C7H4FeN3O2S2 (P-1): theory against experiment

Volume: calculated: HSE06+D3 13.24 Å³/atom; r2SCAN+rVV10 12.41 Å³/atom; r2SCAN+D3(BJ) 12.58 Å³/atom; rVV10 12.51 Å³/atom | lab: 12.81 Å³/atom (273 K, diffraction)